DFT results

We ran PBEsol on Na4CaCS (space group P-6m2) and found that its a is 4.491 Å and its cell parameter along the c axis is 8.601 Å.
When Li3Ag (space group P63/mmc) is calculated with PBEsol, the a is 5.707 Å, the cell parameter along the c axis is 4.634 Å, the ρ_calc is 3.270 g/cc, the mean nearest-neighbor separation is 2.766 Å and the closest atom–atom distance is 2.752 Å.
We ran PBEsol on rhombohedral LaN3O6 (space group R3m) and found that its a is 10.32 Å and its cell parameter along the c axis is 4.279 Å.
We ran PBEsol on Pb substituting for Al (site 1 of 2) in InGaAl2P4 (space group R3m) (1 in 8) and found that its a is 3.967 Å, its cell parameter along the c axis is 38.89 Å, its mean dopant-site bond length (CN = 4) is 2.639 Å and its atomic volume change ΔΩ/Ω_0 is 2.516 %.
We ran PBEsol on an O atom occupying a N lattice site (O(N)) in orthorhombic Hf3AlN (space group Cmcm) (1 of 6 replaced) and found that its a is 3.285 Å, its lattice constant b is 11.25 Å, its cell parameter along the c axis is 8.808 Å, its mean dopant-site bond length (CN = 6) is 2.255 Å and its atomic volume change ΔΩ/Ω_0 is -0.208 %.
When orthorhombic Pd2Si (palladium silicide) (space group Pnma) is calculated with r2SCAN, the a is 6.302 Å, the lattice constant b is 3.695 Å and the cell parameter along the c axis is 7.320 Å.
When trigonal NbSSe (space group P3m1) is calculated with PBE+D3(BJ), the a is 3.370 Å, the cell parameter along the c axis is 5.909 Å, the ρ_calc is 5.828 g/cc, the mean nearest-neighbor separation is 2.511 Å and the average spacing between neighboring layers is 5.909 Å.
In experiments on CaCrF4 (I4/mcm), a = 5.45, c = 10.62 Å (KBrF4 type). We ran r2SCAN on CaCrF4 (space group I4/mcm) and found that its a is 5.427 Å and its cell parameter along the c axis is 10.60 Å.
In the lab, PbAl2O4 (Ama2) shows a = 8.458, b = 9.234, c = 5.07 Å (diffraction, on the paper's own axes). We ran PBEsol on orthorhombic PbAl2O4 (lead aluminate) (space group Ama2) and found that its a is 8.465 Å, its lattice constant b is 9.209 Å and its cell parameter along the c axis is 5.093 Å.
We ran PBEsol on Ta substituting for W (next to 4 Mo and 4 W) in W3Mo4 (space group R3m) (1 in 12) and found that its a is 4.447 Å, its cell parameter along the c axis is 19.00 Å, its mean dopant-site bond length (CN = 8) is 2.737 Å and its atomic volume change ΔΩ/Ω_0 is 0.337 %.
When monoclinic Ga5AlN6 (space group Cm) is calculated with PBEsol, the a is 11.68 Å, the lattice constant b is 3.170 Å and the cell parameter along the c axis is 7.529 Å.
We ran PBEsol on a Pb atom occupying an Al lattice site (Pb(Al)) in tetragonal MgZnAl4O8 (space group I-4m2) (1 of 8 replaced) and found that its a is 5.862 Å, its cell parameter along the c axis is 8.251 Å, its mean dopant-site bond length (CN = 6) is 2.254 Å and its atomic volume change ΔΩ/Ω_0 is 6.586 %.
When Fe substituting for Al (next to 6 Al and 6 W) in HfW3Al2C2 (space group P3m1) (1 in 8) is calculated with LDA, the a is 3.026 Å, the cell parameter along the c axis is 13.57 Å, the mean dopant-site bond length (CN = 12) is 2.879 Å and the atomic volume change ΔΩ/Ω_0 is -0.519 %.
We ran r2SCAN on a Hf atom occupying an In lattice site (Hf(In)) in tetragonal InGa2AsSb2 (space group I-4m2) (1 of 5 replaced) and found that its a is 4.304 Å, its cell parameter along the c axis is 18.77 Å, its mean dopant-site bond length (CN = 4) is 2.772 Å and its atomic volume change ΔΩ/Ω_0 is 0.999 %.
We ran LDA on a (0001) surface slab of CdSnO3 (cadmium metastannate) (thickness: approx. 15 Å, indexing: ordered cell) and found that its a is 5.438 Å, its mean nearest-neighbor separation is 2.070 Å and its height difference Δz between the highest and lowest atoms is 12.85 Å.
When an O atom occupying a N lattice site (O(N)) in WC-type tungsten mononitride (doped with 5.56% oxygen and biaxially strained by +0.8% in the (0001) plane) is calculated with PBEsol, the a is 2.866 Å, the cell parameter along the c axis is 2.897 Å, the mean dopant-site bond length (CN = 6) is 2.313 Å and the atomic volume change ΔΩ/Ω_0 is 1.025 %.
We ran PBEsol on Li4Mg2SiGeO8 (space group Pm) and found that its a is 4.942 Å, its lattice constant b is 6.239 Å, its cell parameter along the c axis is 5.433 Å, its ρ_calc is 3.024 g/cc, its mean nearest-neighbor separation is 1.797 Å and its conventional-cell β is 90.08 deg.
We ran r2SCAN on an Al atom occupying a Si lattice site (Al(Si)) (site 1 of 2) in monoclinic SnGeSi2O8 (space group Pm) (12.5% Al-doped) and found that its a is 4.372 Å, its lattice constant b is 2.873 Å, its cell parameter along the c axis is 8.880 Å, its mean dopant-site bond length (CN = 6) is 1.906 Å and its atomic volume change ΔΩ/Ω_0 is 0.958 %.
We ran PBE on a Si atom occupying a Sb lattice site (Si(Sb)) in rhombohedral B2AsSb (space group R3m) (1 of 7 replaced) and found that its a is 3.536 Å, its cell parameter along the c axis is 17.46 Å, its mean dopant-site bond length (CN = 4) is 2.052 Å and its atomic volume change ΔΩ/Ω_0 is -2.804 %.
We ran PBE on a Pb atom occupying a Pt lattice site (Pb(Pt)) in cubic PtCu3 (space group Pm-3m) (12.5% Pb-doped) and found that its a is 3.755 Å, its mean dopant-site bond length (CN = 12) is 2.732 Å and its atomic volume change ΔΩ/Ω_0 is 2.062 %.
We ran PBEsol on cubic Ag4OS (space group P-43m) and found that its a is 5.000 Å.
Measurements on Ni3TeO6 (R3) find a = 5.106, c = 13.762 Å (295 K, X-ray powder diffraction). We ran PBEsol on rhombohedral Ni3TeO6 (nickel orthotellurate) (space group R3) (remark: not the ground state) and found that its a is 5.088 Å and its cell parameter along the c axis is 13.67 Å.
When Se substituting for Te in MgTe (space group F-43m) (1 in 16) is calculated with PBE, the a is 6.474 Å, the mean dopant-site bond length (CN = 4) is 2.636 Å and the atomic volume change ΔΩ/Ω_0 is -1.534 %.
When a Ni atom occupying a Fe lattice site (Ni(Fe)) in rhombohedral Fe2O3 (ferric oxide) (space group R-3c) (25% Ni-doped) is calculated with LDA (remark: doubtful), the a is 4.717 Å, the cell parameter along the c axis is 12.93 Å, the mean dopant-site bond length (CN = 6) is 1.936 Å and the atomic volume change ΔΩ/Ω_0 is 0.790 %.